Simulation summary

PBEsol run on Hf1 O4 Ti1 (C2/m, no. 12), (100) face, 15.1 Å slab finished: theoretical smallest direct gap = 2.507 eV
rev-vdW-DF2 run on Pt1 S2 Se2 Sn1 (Pm, no. 6), sheet, 2 monolayers finished: theoretical smallest direct gap = 1.091 eV
LDA run on Ca3 S2 Se1 (P-6m2, no. 187), (11-20) face, 10.0 Å slab finished: theoretical smallest direct gap = 1.965 eV
WC run on As1 B2 Sb1 (R3m, no. 160), (11-20) face, 8.9 Å slab finished: theoretical smallest direct gap = 0.525 eV
HSE06@PBE run on In3GaSe4 (Cm) finished: theoretical smallest direct gap = 0.900 eV
HSE06 run on O4 Sc1 Ta1 (I-4m2, no. 119) finished: theoretical smallest direct gap = 4.469 eV
LDA+U run on β-Zn2V2O7 (C2/m, no. 12), (110) face, 15.1 Å slab finished: theoretical smallest direct gap = 2.567 eV
HSE06@PBE run on half-Heusler LiZnN, (110) face, 7.0 Å slab finished: theoretical smallest direct gap = 1.469 eV; vs observed: bulk LiZnN (F-43m): band gap 1.98 eV (photoacoustic spectroscopy)
HSE06@PBE run on Cl2 Cs1 I1 (R-3m, no. 166), (11-20) face, 9.0 Å slab finished: theoretical smallest direct gap = 3.358 eV
HSE06@PBE run on HfSSe (Cm), sheet, 2 layers finished: theoretical smallest direct gap = 1.595 eV
HSE06@PBE run on Be3Zn3S4Se2 (Cm), (010) surface, 11.2 Å film finished: theoretical smallest direct gap = 3.978 eV
HSE06@PBE run on MgF2 (Pa-3), (001) surface, 4.9 Å film finished: theoretical smallest direct gap = 8.074 eV; vs observed: bulk MgF2 (P42/mnm): band gap 12.4 eV (reflectance)